DFT results

BiAlO3 [Cm, no. 8], on the lattice of BiGaO3
functional: r2SCAN-L
computed Eg: 2.5 eV

Cu2As [Fm-3m, no. 225], on the lattice of Rh2As
functional: WC
computed Eg: 0.0 eV

2H-WS2 [P63/mmc], +0.75% biaxial strain in the (0001) plane
functional: GFN1-xTB (tight binding)
remark: doubtful: it relaxed to a cell whose proportions differ from the given one's by over 8%
computed Eg: 1.7 eV
observed: unstrained WS2 (2H, P63/mmc): band gap 1.4 eV (bulk, indirect)

bismuthinite (Bi2S3) [Pnma], +2.4% shear strain between [010] and [100]
functional: rVV10
computed Eg: 1.2 eV
observed: unstrained Bi2S3 (Pnma): band gap 1.3 eV (298 K)

NbAuAl [P6_3/mmc, no. 194]
functional: r2SCAN+rVV10
computed Eg: 0.0 eV

CsC2N2Br [R-3m, no. 166]
functional: M08-HX
computed Eg: 8.9 eV

MgMoPd6 [P4/mmm, no. 123]
functional: LAK
computed Eg: 0.0 eV

CuC2NH2Br [P-1, no. 2]
functional: r2SCAN+D3(BJ)
computed Eg: 1.0 eV

MgHfIrIn [F-43m]
functional: HSE
computed Eg: 1.2 eV

RbIBr [C2/m, no. 12]
functional: SCAN0
computed Eg: 3.9 eV

MnGa4 [Im-3m, no. 229], +2% biaxial strain in the (001) plane, other dimensions held
functional: HISS
computed Eg: 0.0 eV
observed: unstrained MnGa4 (Im-3m): band gap 0 eV (a metal, no gap)

Ba3Ga2WO9 [P-3m1, no. 164]
functional: r²SCAN
computed Eg: 3.0 eV

lithium thioindate [P-3m1, no. 164]
functional: HSE
computed Eg: 2.9 eV
observed: LiInS2 (Pna21): band gap 3.6 eV

YTiSe [P4/nmm, no. 129]
functional: HSE
computed Eg: 0.0 eV

CdI2-type VI2 [P-3m1]
functional: HSE06+D3(BJ)
computed Eg: 3.5 eV

WV [Pm-3m]
functional: HSEsol
computed Eg: 0.0 eV

LiPr2O3H [Immm]
functional: PBEsol+SOC
computed Eg: 0.0 eV

MgNa2SiSe4 [I-42m, no. 121], on the lattice of MgAg2SiSe4
functional: SCAN
computed Eg: 2.4 eV

rock-salt GaTe [Fm-3m], +2.25% biaxial strain in the (001) plane
functional: optPBE-vdW
computed Eg: 0.0 eV
observed: unstrained GaTe (layered, C2/m): band gap 1.8 eV (0 K)

GaAl2N3 [P6_3mc, no. 186], -0.5% biaxial strain in the (0001) plane
functional: SCAN+rVV10
computed Eg: 3.7 eV
observed: GaAl2N3 (alloy, P63mc): band gap 4.87 eV (film, optical transmittance and reflectance)

barium sulfide [R3m, no. 160]
functional: MS1
computed Eg: 2.8 eV
observed: BaS (Fm-3m): band gap 3.81 eV (an indirect gap, at an unstated temperature)

MoRuCoSi3 [Pmm2, no. 25]
functional: HISS
computed Eg: 0.0 eV

TiNbAgAl5 [P4/mmm], on the lattice of TiNbCuAl5
functional: GGA-PBEsol
computed Eg: 0.0 eV

MgIr3 [Imm2, no. 44], -2.25% biaxial strain in the (001) plane
functional: HSEsol
computed Eg: 0.0 eV